Calculated properties

When a (11-20)-oriented surface of InGa<sub>2</sub>SbAs<sub>2</sub> [P3m1, no. 156] (film thickness 8.4 Å) is calculated with LDA, the electron affinity χ is 4.19 eV.
We ran PBEsol on a (10-10)-oriented surface of dialuminum trisulfide (Al<sub>2</sub>S<sub>3</sub>) [R-3c, no. 167] (film thickness 5.2 Å) and found that its electron affinity χ is 3.78 eV.
When a (010)-oriented surface of ordered Zr<sub>0.5</sub>Ti<sub>0.5</sub>O<sub>2</sub> [Pc, no. 7] (film thickness 14.8 Å) is calculated with LDA, the electron affinity χ is 4.82 eV.
We ran PBE on a (001)-oriented surface of KNaSe [Pnma, no. 62] (film thickness 8.8 Å) and found that its electron affinity χ is 1.57 eV.
We ran r²SCAN on a (010)-oriented surface of monoclinic caustic soda (film thickness 11.8 Å) and found that its electron affinity χ is 1.12 eV.
When the (110) surface of zinc-blende InSb [F-43m] (11.7 Å film) is calculated with TPSS, the electron affinity χ is 3.87 eV. As measured, it has an electron affinity of 4.59 eV (single crystal, (110) face, photoelectric threshold minus gap).
We ran HSE03 on a two-dimensional crystal of I-copper tungsten sulfide (layer number N = 1) and found that its electron affinity χ is 3.96 eV.
We ran PBEsol on the (010) surface of K3Na2Cl5 [Immm] (6.1 Å film) and found that its electron affinity χ is 1.37 eV.
When a (0001)-oriented surface of trigonal yttrium oxide fluoride (film thickness 12.5 Å) is calculated with LDA, the electron affinity χ is 2.13 eV.
When a two-dimensional crystal of CdCl2-type nickelous iodide [R-3m, no. 166] (layer count 3) is calculated with PBEsol (remark: not the ground state), the electron affinity χ is 5.07 eV.
When a (100)-oriented surface of dibismuth triselenide (Bi<sub>2</sub>Se<sub>3</sub>) [Pnma, no. 62] (film thickness 11.7 Å) is calculated with HSE06@PBE, the electron affinity χ is 4.10 eV.
We ran r2SCAN+D3(BJ) on a sheet of tolbachite (CuCl2) [C2/m] (2 layers) and found that its electron affinity χ is 6.33 eV.
When the (001) surface of GeSi2 [C2/c] (6.5 Å film, hydrogen-capped) is calculated with HSE06@PBE, the electron affinity χ is 3.33 eV.
We ran PBE on the (11-20) surface of In5P3As2 [R3m] (4.3 Å film) and found that its electron affinity χ is 3.58 eV.
When the (0001) surface of β-Si3N4 [P63/m] (4.4 Å film) is calculated with PBE+D3(BJ), the electron affinity χ is 4.60 eV. In the lab, Si3N4 (amorphous) shows an electron affinity of 2.1 eV.
We ran PBE+D3(BJ) on a (110)-oriented surface of chalcopyrite CGSe (film thickness 7.9 Å) and found that its electron affinity χ is 3.95 eV. As measured, CuGaSe2 (I-42d) has an electron affinity of 4 eV.
When a (100)-oriented surface of dicalcium stannate (Ca<sub>2</sub>SnO<sub>4</sub>) [Pbam, no. 55] (film thickness 8.6 Å) is calculated with HSE06@PBE, the electron affinity χ is 3.69 eV.
When a (100)-oriented surface of strontium zirconium trioxide (SrZrO<sub>3</sub>) [Pnma, no. 62] (film thickness 8.7 Å) is calculated with PW91, the electron affinity χ is 2.03 eV.
When a (100)-oriented surface of ordered HgSe<sub>0.8</sub>Te<sub>0.2</sub> [I-4m2, no. 119] (film thickness 8.8 Å) is calculated with PBEsol, the electron affinity χ is 4.68 eV.
When the (110) surface of AgInTe2 [I-42d] (9.0 Å film) is calculated with HSE06@PBE, the electron affinity χ is 3.72 eV.
We ran rVV10 on a two-dimensional crystal of chromium silicon tritelluride (CrSiTe<sub>3</sub>) [R-3, no. 148] (layer number N = 1) and found that its electron affinity χ is 4.58 eV.
When a (11-20)-oriented surface of KScO<sub>2</sub> [R-3m, no. 166] (film thickness 4.8 Å) is calculated with LDA, the electron affinity χ is 1.67 eV.
When a two-dimensional crystal of MgSbS<sub>3</sub> is calculated with PBE0@PBE, the electron affinity χ is 4.24 eV.
We ran HSE06@PBE on a (001)-oriented surface of elemental silicon (Si) [C2/m, no. 12] (H-terminated 11.1 Å slab) and found that its electron affinity χ is 3.58 eV.
We ran PBE+D3 on a two-dimensional crystal of ordered GaSe<sub>0.5</sub>S<sub>0.5</sub> [Cm, no. 8] (layer number N = 1) and found that its electron affinity χ is 3.82 eV.
We ran LDA on a (100)-oriented surface of titanium(IV) oxide-II [Pbcn, no. 60] (film thickness 6.8 Å) and found that its electron affinity χ is 5.58 eV. When TiO2 (rutile, P42/mnm) is measured, the electron affinity is 4 eV.
We ran LDA on a sheet of SnPtS4 [C2/m] (2 layers) and found that its electron affinity χ is 5.30 eV.
We ran PBE on a (11-20)-oriented surface of wurtzite zinc monoxide [P6<sub>3</sub>mc, no. 186] (film thickness 9.9 Å) and found that its electron affinity χ is 4.88 eV. In experiments on it, the electron affinity is 4.38 eV ((11-20) face).
We ran PBE on the (11-20) surface of CuPt-ordered In2PAs [R3m] (4.2 Å film) and found that its electron affinity χ is 3.42 eV.
When a two-dimensional crystal of monoclinic indium(II) selenide (layer number N = 1) is calculated with LDA, the electron affinity χ is 3.91 eV. As measured, InSe (layered, R3m) has an electron affinity of 4.45 eV (few layers).
When the (001) surface of PbSeO3 [P21/m] (12.8 Å film) is calculated with r²SCAN, the electron affinity χ is 2.09 eV.
We ran PBEsol on the (110) surface of stishovite (SiO2) [P42/mnm] (14.8 Å film) and found that its electron affinity χ is 4.10 eV. When SiO2 (phase not stated) is measured, the electron affinity is 0.9 eV.